Computed values

We ran PBE on tetragonal lanthanum lutetium aluminum oxide (LaLuAl2O6) [I-42m] (+0.75% (001) biaxial strain) and found that its me* is 0.77 m0.
When trigonal HgCd3S2Se2 [P3m1] (+2% biaxial (0001) strain at constant perpendicular cell length) is calculated with Stillinger-Weber (force field), the strain-induced change in total energy is 9.038 meV/atom and the mean in-plane normal stress in the tension-positive convention is 2.657 GPa.
We ran GFN1-xTB (tight binding) on hexagonal B2NP [P-6m2] (remark: doubtful: it relaxed to a cell whose proportions differ from the given one's by over 8%) and found that its isotropic shear modulus μ (Hill approximation) is 17.54 GPa, its modulus of elasticity (Hill average) is 49.89 GPa, its elastic modulus C11 is 401.4 GPa, its elastic modulus C12 is 393.5 GPa, its elastic modulus C13 is 12.06 GPa and its elastic modulus C33 is 30.54 GPa.
We ran LDA on monoclinic Cu2OF2 [C2/m] and found that its volume per atom is 10.8 Å³/atom.
When SnWO5 [I4mm] is calculated with PBE, the me* is 0.99 m0.
When hexagonal intermetallic Au3Sn [P-6m2] is calculated with LAK, the theoretical energy band gap is 0.00 eV.
In experiments on ScN (Fm-3m), the bulk modulus is 221 GPa (powder, synchrotron XRD in a diamond anvil cell to 53.9 GPa). When rock-salt ScN is calculated with PBE, the incompressibility is 199 GPa.
We ran PET-OMat-S (machine-learned potential) on HfTiN2 [P4/mmm] (+1.6% uniaxial strain along [110], other dimensions held) and found that its lowest optical-branch frequency at the BZ center (negative for an imaginary mode) is 188.9 cm⁻¹.
When orthorhombic mercury gallium sulfide (HgGa2S4) [Ama2] (-1.2% (001) biaxial strain) is calculated with r2SCAN, the strain-induced change in total energy is 1.127 meV/atom and the mean in-plane normal stress in the tension-positive convention is -0.589 GPa.
We ran LAK on tetragonal Cd4Sb2O [I4/mmm] and found that its theoretical energy band gap is 0.00 eV.
We ran PBEsol on orthorhombic intermetallic Zr3Ag3Au2 [Pmm2] and found that its theoretical energy band gap is 0.00 eV.
When hexagonal chromium niobium vanadium nitride (CrNbVN3) [P-62c] is calculated with LAK (remark: doubtful), the total magnetic moment per atom is 0.22 Bohr magnetons per atom.